NbW$_{4}$ (C2/m), (100) surface plane, film thickness 19.4 Å
functional: HSE06
remark: doubtful: it includes the strain energy of another functional's geometry
specific surface energy: 3.9 J/m2

Li$_{2}$CaHfF$_{8}$ (I$\bar{4}$), substitutional Se impurity at the F site (next to 1 Hf and 1 Li), 1 of 32 replaced
functional: MS-PBEl
cell spin magnetic moment: 1 μB
maximum site-projected spin moment: 0.528 μB

BaSi2 (P4332), (001) surface, 15.0 Å film
functional: r2SCAN
mean nearest-neighbor separation: 2.698 Å
film thickness (nucleus to nucleus): 13.76 Å
smallest interatomic separation: 2.311 Å

ZrNb$_{3}$CN$_{3}$ (P3m1), (11$\bar{2}$0) surface plane, film thickness 6.1 Å
functional: PET-OMat-S (machine-learned potential)
specific surface energy: 2.3 J/m2

K2OsO2F4 (C2/m)
functional: PBEsol
remark: doubtful: two programs disagree under PBEsol
V/N: 14 Å3/atom

Na$_{2}$PtS$_{2}$ (Immm)
functional: HSE06
calculated smallest valence-to-conduction band gap at the same k-point: 2.667 eV

Sc$_{4}$Co (I4/m)
functional: PET-OMat-S (machine-learned potential)
formation energy from the elements: -0.1 eV atom⁻¹

BiSBr (P21/m)
functional: r²SCAN+D3(BJ)
V/N: 30 Å3/atom
measured: BiSBr (Pnma): volume = 26.00 Å³/atom (diffraction)

NbW$_{2}$Mo$_{3}$ (Cmmm), (010) surface plane, film thickness 19.0 Å
functional: r2SCAN
mean nearest-neighbor separation: 2.701 Å
film thickness (nucleus to nucleus): 17.21 Å
smallest interatomic separation: 2.625 Å

SrMg$_{2}$SnSi (I4mm), substitutional Ga impurity at the Sn site, 1 of 5 replaced
functional: OFR2
density of electronic states g(E) within roughly 0.4 eV on either side of the Fermi level: 0.324 states/eV per atom

Hf4S2Se5Te (P3m1), neutral Se-on-S antisite (site 2 of 2), 48-atom cell
functional: rev-vdW-DF2
density of electronic states g(E) within roughly 0.4 eV on either side of the Fermi level: 0.155 states/eV per atom

zirconium tritelluride (ZrTe$_{3}$) (P2$_{1}$/m), isolated sheet, 2L
functional: r²SCAN+D3(BJ)
remark: doubtful
energy of cleavage: 0.4 J/m2

Ti$_{4}$Cu$_{5}$Ag$_{7}$ (P$\bar{4}$3m)
functional: EAM (force field)
remark: doubtful: the cell and its end members may not have kept one structure
mixing energy relative to TiCu$_{3}$ and TiAg$_{3}$ in the Fm$\bar{3}$m structure: 48.77 meV atom⁻¹

MgHgSe2 (I-42d)
functional: HSE06
V/N: 28 Å3/atom

UCu2As2 (P-3m1)
functional: OFR2
density of electronic states g(E) within roughly 0.4 eV on either side of the Fermi level: 0.607 states/eV per atom
spin polarization around the Fermi energy: 84.80 %
maximum site-projected spin moment: 2.011 μB

SrCaNF (R3m), (11$\bar{2}$0) surface plane, film thickness 10.8 Å
functional: r²SCAN+SOC
E$_{vac}$ − E$_{VBM}$: 2.7 eV

Pt$_{5}$Ge$_{2}$ (C2/c), (110) surface plane, film thickness 9.9 Å
functional: PET-MAD-S 1.6 (machine-learned potential)
remark: doubtful
specific surface energy: 1.7 J/m2

CaPt$_{3}$P (Pm), neutral P vacancy, 30 atoms per supercell, pure elements as reference
functional: PET-MAD-S 1.6 (machine-learned potential)
ΔE$_{f}$: 2.9 eV

Ag$_{2}$CrGaF$_{8}$ (Cmmm), (010) surface plane, film thickness 7.6 Å
functional: HSE06
electron affinity χ: 4.0 eV

YZr$_{2}$Ga (Cmcm)
functional: r²SCAN+SOC
formation energy from the elements: -0.4 eV atom⁻¹

Al$_{5}$S$_{8}$ (F$\bar{4}$3m), (001) surface plane, film thickness 4.9 Å
functional: r²SCAN+D3(BJ)-ATM
specific surface energy: 0.3 J/m2

Nb$_{4}$B$_{2}$SnS (P$\bar{6}$m2), neutral S vacancy, 32 atoms/cell
functional: r2SCAN
average displacement of first-nearest-neighbor atoms away from the defect site: 0.019 Å
greatest distance moved by any host atom: 0.040 Å

Y$_{2}$Fe$_{3}$Al (P6$_{3}$/mmc)
functional: r2SCAN
density of electronic states g(E) within roughly 0.4 eV on either side of the Fermi level: 1.051 states/eV per atom
spin polarization around the Fermi energy: -46.18 %
maximum site-projected spin moment: 2.643 μB

CuPS$_{3}$ (P4$_{2}$/mnm), substitutional Pt impurity at the Cu site, 25% Pt-doped
functional: PBEsol
remark: doubtful
cell spin magnetic moment: 0.222 μB
maximum site-projected spin moment: 0.061 μB

Pd2P (Fm-3m)
functional: rev-vdW-DF2
remark: doubtful: it includes the strain energy of another functional's geometry
formation energy from the elements: -0.4 eV atom⁻¹

ZrPd$_{2}$Sb (P6$_{3}$/mmc), neutral Sb-on-Pd antisite, 32 atoms/cell
functional: r2SCAN
average displacement of first-nearest-neighbor atoms away from the defect site: 0.140 Å
greatest distance moved by any host atom: 0.388 Å

MnPd$_{14}$Ag (P4/mmm)
functional: r2SCAN
cell length a: 5.535 Å
lattice constant c: 7.861 Å

MnZn$_{2}$O$_{3}$ (Cc), neutral Zn vacancy (site 2 of 2), 36 atoms per supercell, pure elements as reference
functional: r²SCAN+rVV10
ΔE$_{f}$: 3.5 eV

FeCo$_{2}$NiB$_{4}$ (Pm), substitutional Al impurity at the B site (site 3 of 4), 1 of 16 replaced
functional: r²SCAN+rVV10
energy of substitution: 2.3 eV

Mn2Rh3Ge (P-3m1), neutral Rh-on-Ge antisite, 36-atom cell
functional: HSE06
density of electronic states g(E) within roughly 0.4 eV on either side of the Fermi level: 0.261 states/eV per atom
spin polarization around the Fermi energy: 9.50 %
cell spin magnetic moment: 58.75 μB
maximum site-projected spin moment: 4.175 μB

CoNiAl$_{3}$ (P3m1)
functional: r2SCAN
density of electronic states g(E) within roughly 0.4 eV on either side of the Fermi level: 0.535 states/eV per atom
mixing energy relative to Co$_{2}$Al$_{3}$ and Ni$_{2}$Al$_{3}$ in the P$\bar{3}$m1 structure: -3.211 meV atom⁻¹

AuAgCuIn (P3m1), neutral Cu-on-Ag antisite, 36 atoms per supercell, pure elements as reference
functional: BEEF-vdW
remark: doubtful: it includes the strain energy of another functional's geometry
ΔE$_{f}$: 0.1 eV